Computed values

crystal	symmetry	system	functional	remark	ΔEf [eV per atom]	measured
Mo3Se4S2	-	2D sheet	GGA-PBE	-	-0.75	-
BiTeI	P3m1	-	PBE+D3(BJ)	-	-0.50	formation enthalpy -0.2853 eV/atom (298 K, EMF data of Aliev and Babanly 2008)
monoclinic ordered Sc0.5In0.5N	Cm	-	r²SCAN	-	-1.06	-
rhombohedral Y2O3	R-3c	-	SevenNet-0 (machine-learned potential)	-	-3.54	Y2O3 (Ia-3): formation enthalpy -1900 kJ/mol (298 K)
rhombohedral LaCo2Ge	R-3m	-	SevenNet-0 (machine-learned potential)	-	-0.41	-
orthorhombic RhCoPtAl3	Immm	-	DFT-LDA	doubtful: it includes the strain energy of another functional's geometry	-0.90	-
orthorhombic MoReS4	Pmma	2D sheet, 1 layer	SevenNet-l3i5 (machine-learned potential)	doubtful: it includes the strain energy of another functional's geometry	-0.66	-
trigonal Ga2AlSb3	P3m1	-	PET-MAD-S 1.6 (machine-learned potential)	-	-0.24	-
triclinic ordered K1.5Na0.5BaSnO4	P1	-	LAK	doubtful: it includes the strain energy of another functional's geometry	-2.00	-
monoclinic Na3InCo2O6	C2/m	-	GGA-PBEsol	-	-1.44	-
γ-TiCu	P4/nmm	-	r²SCAN	-	-0.15	formation enthalpy -19.2 kJ/mol, or -0.0995 eV/atom (powder, high-temperature calorimetry)
A-type Eu2O3	-	-	GGA-PBE	-	-2.89	Eu2O3 (Ia-3): formation enthalpy -412.4 kcal/mol (298 K)
Co2B	I4/mcm	-	GGA-PBE	-	-0.25	-
orthorhombic ordered Sn0.5Ge0.5Se	Pmc2_1	-	PET-MAD-S 1.6 (machine-learned potential)	doubtful: it includes the strain energy of another functional's geometry	-0.31	-
GeSiO4	C2	-	r²SCAN	-	-2.37	-
cubic ordered Ba0.5Sr0.5TiO3	Fm-3m	-	GGA-PBE	-	-3.11	-